Simulation summary

tetragonal Lu$_5$Ge$_3$ in I4/mcm by r2SCAN → enthalpy of formation -0.76 eV atom⁻¹ [expt.: Lu5Ge3 (P63/mcm): formation enthalpy = -744.8 kJ/mol (298.15 K)]
WAs2 in C2/m by PBEsol → enthalpy of formation -0.12 eV atom⁻¹